Simulation summary

We ran PBE+D3 on LiOH (space group P4/nmm) (+1.5% uniaxial strain along [100], other dimensions held) and found that its strain energy E_s is 0.432 meV per atom and its stress along the uniaxial loading direction (positive for tension) is 1.080 GPa.
When YLuO3 (space group P3m1) (+3% biaxial strain in the (0001) plane) is calculated with PBE, the calculated energy gap is 3.97 eV.
We ran PBEsol on ordered Cd0.8Hg0.2S (space group P63mc) and found that its electron band mass is 0.08 m_e.
We ran r2SCAN on MgBi (space group P-6m2) (+2% biaxial strain in the (0001) plane, other dimensions held) (remark: doubtful: it relaxed to a cell whose proportions differ from the given one's by over 8%) and found that its density of states within about 0.2 eV of the Fermi energy is 0.646 states/eV per atom, its mean Fermi speed is 7.967 10⁵ m/s, its strain energy E_s is 5.206 meV per atom and its average in-plane stress (tensile positive) is 1.403 GPa.
When CrFePt2Cd2 (space group R3m) is calculated with PET-OMat-S (machine-learned potential) (remark: not the ground state), the bulk modulus K is 91 GPa.
When a sheet of WMo3SSe7 (-1% biaxial strain in its plane) is calculated with r2SCAN (remark: doubtful), the E_vac − E_CBM is 3.95 eV.
When Sc2CS (space group R3m) is calculated with PET-MAD-S 1.6 (machine-learned potential), the volume per atom is 20.0 A^3/atom.
As measured, Ga0.5Al0.5N (alloy, P63mc) has an electronic permittivity of 4.4 (film, in the basal plane, infrared ellipsometry). We ran PBEsol on ordered Ga0.5Al0.5N (space group Pmn21) (at 6 GPa) and found that its lowest Γ-point phonon frequency excluding acoustic modes (imaginary reported as negative) is 155.3 cm-1, its average electronic part of the relative permittivity is 5.041 and its long-wavelength index of refraction (isotropic average) is 2.245.
We ran LDA on CrMnCl3Br3 (space group R3) (remark: doubtful: it includes the strain energy of another functional's geometry) and found that its formation energy from the elements is -0.74 eV atom⁻¹.
When YIn2N3 (space group Immm) is calculated with MACE-MPA-0 (machine-learned potential) (remark: without LO-TO splitting), the ω_max(Γ) is 455 cm-1.
We ran PBE on ordered Sn0.6Ge0.2Si0.2 (space group R3m) (-1% biaxial strain in the (0001) plane) and found that its a-axis lattice constant is 4.376 Å, its unit cell dimension c is 54.31 Å, its crystal density is 5.053 g/cm³, its average distance from each atom to its closest neighbor is 2.625 Å, its shortest Sn–neighbor distance in the first coordination shell is 2.633 Å and its longest Sn bond length in the first coordination shell is 2.886 Å.
When PbHgS2 (space group R-3m) is calculated with PBE, the volume per atom is 24.2 A^3/atom.
When WN (space group P63/mmc) (-3% biaxial strain in the (0001) plane) is calculated with PBE, the density of states within about 0.2 eV of the Fermi energy is 0.339 states/eV per atom, the strain energy E_s is 49.25 meV per atom and the average in-plane stress (tensile positive) is -26.81 GPa.
We ran PBEsol on ordered In0.125Al0.875N (space group Cm) (+1.6% uniaxial strain along [100]) and found that its strain energy E_s is 2.462 meV per atom and its stress along the uniaxial loading direction (positive for tension) is 4.600 GPa.
We ran r2SCAN on ordered Sn0.5Si0.5O2 (space group P21/c) and found that its a-axis lattice constant is 4.780 Å, its b is 4.736 Å, its unit cell dimension c is 4.831 Å, its crystal density is 6.436 g/cm³, its average distance from each atom to its closest neighbor is 1.812 Å and its lattice angle β of the conventional cell is 96.00 degrees.
When GeSi2N4 (space group Pm) (+0.8% biaxial strain in the (001) plane) is calculated with PET-MAD-S 1.6 (machine-learned potential), the strain energy E_s is 1.907 meV per atom and the average in-plane stress (tensile positive) is 3.368 GPa.
We ran RPBE on HfTaTi2Si4 (space group Pmm2) (at 6 GPa) and found that its density of states within about 0.2 eV of the Fermi energy is 0.565 states/eV per atom.
When TiTa2Al9 (space group Fmmm) (+0.5% biaxial strain in the (001) plane) is calculated with EAM (force field) (remark: without LO-TO splitting), the ω_max(Γ) is 299 cm-1.
When tetragonal SiS2 (space group I-42d) is calculated with PBE, the calculated energy gap is 3.28 eV.
When unstrained FeB (FeB type, Pnma) is measured, the saturation moment per atom is 0.56 μB (bulk magnetic measurements). We ran PBE on beta-iron monoboride (-2.4% biaxial strain in the (100) plane) and found that its net magnetization is 0.59 Bohr magnetons per atom.
We ran r2SCAN on KO3Cl (space group R3m) and found that its harmonic average of the effective mass of holes over crystal directions is 3.648 m_e.
When sodium germanate (space group Cmc21) (+0.75% biaxial strain in the (001) plane) is calculated with r2SCAN+D3(BJ), the harmonic average of the effective mass of holes over crystal directions is 3.373 m_e.
When Rb2CuCoF6 (space group C2/m) is calculated with PBE+U, the largest atomic spin magnetic moment is 2.830 μB.
We ran HSE06@PBE on Sn2HfSiO8 (space group C2) and found that its calculated min. direct gap is 4.892 eV.
When a two-dimensional crystal of PbSnO2 (+4% biaxial strain in its plane) is calculated with PBE0@PBE (remark: doubtful), the E_vac − E_CBM is 2.71 eV.
We ran r2SCAN on a two-dimensional crystal of In6Se5S and found that its E_vac − E_CBM is 4.31 eV.
When Pd2AuAg (space group C2/m) is calculated with EAM (force field), the volume per atom is 15.7 A^3/atom.
We ran r2SCAN on Sr2SnPbO6 (space group Fm-3m) and found that its crystal density is 6.938 g/cm³, its average distance from each atom to its closest neighbor is 2.220 Å, its a-axis lattice constant is 8.300 Å and its average of the 6 shortest interatomic distances from the Sn site is 2.031 Å.
We ran GW (G₀W₀@PBEsol) on ZrSiC2 (space group R3m) and found that its calculated energy gap is 1.39 eV.
We ran PET-OMAD-S (machine-learned potential) on ordered MoTiSi1.5Ge0.5 (space group Pm) (+1% biaxial strain in the (001) plane) and found that its strain energy E_s is 0.862 meV per atom and its average in-plane stress (tensile positive) is 0.939 GPa.
We ran PET-OMat-S (machine-learned potential) on PbSi7C5Ge3 (space group Pm) (remark: doubtful: the cell isn't fully relaxed) and found that its volume per atom is 15.1 A^3/atom.
When WSi4C5 (space group R3m) is calculated with PBEsol, the crystal density is 5.464 g/cm³, the average distance from each atom to its closest neighbor is 1.899 Å, the a-axis lattice constant is 3.086 Å, the unit cell dimension c is 39.38 Å and the average of the 4 shortest interatomic distances from the W site is 2.040 Å.